{"formula": "C14H9I", "sg": "Pnma, No. 62", "case": "at a pressure of 3 GPa", "xc": "r2SCAN+D4+SOC", "remark": "doubtful", "effective mass of electrons [mₑ]": 0.99}
{"formula": "RuYPO", "sg": "P4/nmm, No. 129", "case": "-0.5% biaxial strain parallel to (001)", "xc": "PBEsol", "N(E) within ~0.2 eV of E_F [states/eV per atom]": 0.312, "ΔE vs. the undeformed cell [meV/atom]": 0.616, "average of the two in-plane principal stresses (tension taken as positive) [GPa]": -1.283}
{"formula": "Zn4Ag4Au", "sg": "I4/mmm, No. 139", "xc": "HISS", "calculated electronic band gap [eV]": 0.00}
{"formula": "Pt3Pd3Ta2Mg4", "sg": "P4/mmm, No. 123", "xc": "optPBE-vdW", "volume per atom [Å^3/atom]": 16.2}
{"formula": "Pt10PbGe", "sg": "Pmmm", "case": "on the lattice of Pt10SnPb", "xc": "r2SCAN+rVV10", "N(E) within ~0.4 eV of E_F [states/eV per atom]": 0.789}
{"formula": "Mg2SnF6", "sg": "P-62m, No. 189", "case": "uniaxial strain ∥ [0001]: +1%", "xc": "PBEsol", "unit cell dimension a [Å]": 5.089, "cell parameter along the c axis [Å]": 5.461, "volumetric mass density [g/cm^3]": 3.814, "mean NN distance [Å]": 2.055, "distance from tin to the closest atom in its first coordination shell [Å]": 2.445, "longest Sn–X distance (X = first-shell neighbor) [Å]": 2.445}
{"formula": "lead(II) metavanadate (PbV2O6)", "sg": "Pmma, No. 51", "case": "lattice parameters set to PbNb2O6 values", "measured": "unstrained PbV2O6 (Pnma): band gap 2.6 eV", "xc": "r2SCAN", "calculated electronic band gap [eV]": 0.22}
{"formula": "Ta3WS8", "sg": "P-6m2, No. 187", "case": "lattice parameters set to WTa3Se8 values", "xc": "mBEEF", "N(E) within ~0.4 eV of E_F [states/eV per atom]": 0.508}
{"formula": "Zr2Hf2C3O", "sg": "R-3m, No. 166", "xc": "MACE-MPA-0 (machine-learned potential)", "elastic constant C44 [GPa]": 136.0, "VRH Poisson's ratio": 0.263, "longitudinal wave velocity of the polycrystalline aggregate [km s⁻¹]": 6.825, "transverse sound velocity v_t of the polycrystalline aggregate [km s⁻¹]": 3.869, "Debye temperature from elastic wave velocities [K]": 549.8}
{"formula": "GeC", "sg": "P63/mmc", "xc": "rev-vdW-DF2", "volume per atom [Å^3/atom]": 16.1}
{"formula": "AlAg6Co", "sg": "P4/mmm, No. 123", "case": "+2.25% biaxial strain parallel to (001), zero out-of-plane strain", "xc": "MACE-MPA-0 (machine-learned potential)", "ΔE vs. the undeformed cell [meV/atom]": 9.451, "average of the two in-plane principal stresses (tension taken as positive) [GPa]": 3.753}
{"formula": "C4Cl3CoO4Si", "sg": "R3, No. 146", "xc": "HSE06+D3(BJ)", "bulk modulus B [GPa]": 8}